TiNF (Pmmn); r2SCAN+rVV10; atomic volume: 11.4 Å³/atom
YRb3F6 (Fm-3m); r2SCAN+rVV10; atomic volume: 21.4 Å³/atom [lab value: YRb3F6 (I4/mmm): volume 20.16 Å³/atom (diffraction)]
VNiP (Pnma); DFT (r2SCAN); largest atom-resolved magnetic moment: 1.28 μB; μ_0M_s: 0.00 T; abs((N_↑ − N_↓)/(N_↑ + N_↓)) at EF: 0.0 %; magnetic energy difference ΔE = E_other − EFM (lowest-energy other order): -39 meV per magnetic atom
RbNaSnF6 (Pbcn); r2SCAN+rVV10; atomic volume: 15.6 Å³/atom [lab value: volume 16.30 Å³/atom (diffraction)]
C54 TiGe2 (Fddd); r2SCAN+rVV10; mass density: 6.82 g/cc; atomization energy per atom: 4.78 eV atom⁻¹; DOS(EF): 0.326 per eV per atom [lab value: density 6.69 g/cm³ (TiSi2 type, X-ray)]
NbO4Cl (P2_1); r2SCAN+rVV10; atomic volume: 14.3 Å³/atom
C15 ZrV2 (Fd-3m); r2SCAN, for the best-conducting or the mean polarisation (remark: above a zero of ε1 at 1.19 eV that is too damped to count); ħω_p of the lowest plasmon (most conductive polarisation or polarisation average): 9.67 eV
BaPtIn2 (Cmcm); DFT (PBE); atomic volume: 27.6 Å³/atom
Cu3Ge4As7 (C2); DFT (r2SCAN); atomic volume: 21.5 Å³/atom
Na2CsPS4 (I-42m); r2SCAN+rVV10; atomic volume: 26.6 Å³/atom
PoCl4 (I4_1/amd); r2SCAN+rVV10; magnetic moment per atom: 0.00 μB per atom
Li2BaSiS4 (I-42m); r2SCAN, for one domain at 0 K; magnitude of the longitudinal piezoelectric coefficient d33 along c: 0.0 pC/N
NaHSO4·H2O (Cc); DFT (r2SCAN); atomic volume: 10.7 Å³/atom [lab value: volume 10.83 Å³/atom (diffraction)]
Li4P2S6 (P-31m); DFT-LDA; attenuation length at a wavelength of 30.4 nm from time-dependent DFT: 368.9 nm; attenuation length at a wavelength of 58.4 nm from time-dependent DFT: 19.9 nm; TDDFT reflectance at 30.4 nm: 0.21 %; TDDFT reflectance at 58.4 nm: 9.1 %; ratio of the absorption depth at 30.4 nm to that at 58.4 nm: 18.5
IrTlI6 (R-3m); rev-vdW-DF2; formation energy from the elements: -0.09 eV atom⁻¹
LiTe (Imm2); r2SCAN+rVV10; atomic volume: 25.7 Å³/atom
SnCs2I6 (Fm-3m); optB86b-vdW; mass density: 4.88 g/cc; ΔE vs. competing phases: -16 meV/atom; DOS(EF): 0.07 per eV per atom
Al3Zn3Pd4Ca2 (P6/mmm); r2SCAN+rVV10; atomic volume: 17.4 Å³/atom
BeTa2B2 (P4/mbm); DFT (r2SCAN); magnetic moment per atom: 0.00 μB per atom
Cu2SrAs2 (I4/mmm); DFT (r2SCAN); width of the photon-energy range with indefinite permittivity: 0.47 eV; CIELAB chroma C*ab: 8; CIELAB L*: 74; CIE a*: -6; b* (yellowness/blueness): 6; lowest plasma energy Ep over electric-field directions: 3.36 eV
TlLiHPO3 (P3); r2SCAN+rVV10; mass density: 4.58 g/cc; ΔE vs. competing phases: 52 meV/atom; atomization energy per atom: 4.39 eV atom⁻¹ [lab value: TlLiHPO3 (monoclinic, C2): density 4.91 g/cm³ (single crystal)]
scheelite CrCaO4; DFT (r2SCAN); formation energy from the elements: -2.50 eV atom⁻¹ [lab value: CrCaO4 (I41/amd): formation enthalpy -1379 kJ/mol, or -2.382 eV/atom (298.15 K)]
NaMoO3 (Pnma); DFT (r2SCAN); ratio of the second-largest to the largest principal plasma energy: 0.98; CIELAB a* − b*: -5
antiperovskite La3InN (Pm-3m); DFT (r2SCAN); atomic volume: 27.2 Å³/atom [lab value: volume 26.96 Å³/atom (diffraction)]